DFT results

Task: estimate the GW (G₀W₀@PBE) result for alpha-sodium cobalt oxide.
Answer: calculated minimum direct band gap 1.765 eV

Task: estimate the GFN1-xTB (tight binding) result for AlB4N5 (No. 160) (-1% (10-10) biaxial strain).
Answer: calculated minimum direct band gap 1.261 eV

Q: What does HSE06 give for AlGaIn2N4 (No. 6)?
A: The calculated minimum direct band gap is 1.787 eV.

Task: estimate the PBEsol result for Pb2ZrSnO6 (Amm2).
Answer: calculated minimum direct band gap 2.273 eV

Task: estimate the HSE06@PBE result for Zr3HfO8 (No. 1) (-3% (001) biaxial strain).
Answer: calculated minimum direct band gap 5.960 eV

In the lab, unstrained InS (Pnnm) shows a smallest direct gap of 2.44 eV (single crystal, 300 K, optical measurements).
Q: What does HSE06@PBE give for orthorhombic InS (Pnnm) (+3% shear strain between [100] and [001])?
A: The calculated minimum direct band gap is 2.276 eV.

Task: estimate the HSE06 result for SnHfS4 (No. 10).
Answer: calculated minimum direct band gap 1.627 eV

Q: What does r2SCAN give for Al3InAsP3 (No. 8)?
A: The calculated minimum direct band gap is 2.084 eV.

Task: estimate the PBEsol result for anduoite (ruthenium diarsenide).
Answer: calculated minimum direct band gap 0.796 eV

In experiments on unstrained ZnO (P63mc), the band gap is 3.3 eV (298 K).
Q: What does HSE06@PBE give for zinc oxide (ZnO) ((0001) in-plane biaxial strain of -2.4%, no out-of-plane cell relaxation)?
A: The calculated minimum direct band gap is 2.672 eV.

When GeO2 (P42/mnm) is measured, the band gap is 4.68 eV (rutile).
Q: What does HSE06@PBE give for rutile GeO2 (P42/mnm) (started as Pnnm)?
A: The calculated minimum direct band gap is 3.167 eV.

Task: estimate the PBE0@PBE result for MoWO6 (No. 11) (+2% (001) biaxial strain).
Answer: calculated minimum direct band gap 4.603 eV